Compound  Space group  experimental value  Method  Result
stibiocolumbite (NbSbO4)  -  a = 5.557, b = 4.932, c = 11.795 Å (diffraction, on the paper's own axes)  PBE+D3  a-axis lattice constant 5.586 angstrom; lattice parameter b 4.934 angstrom; cell length c 11.858 angstrom
CePO4  P21/c  formation enthalpy = -464.6 kcal/mol (monazite)  r2SCAN0  heat of formation -3.40 eV per atom
Tl2TeI6  P2_1/c  optical gap = 1.47 eV (optical)  r2SCANh  computed energy band gap 2.31 eV
Be2C  Fm-3m  a = 4.34 Å (CaF2 type)  rVV10  a-axis lattice constant 4.333 angstrom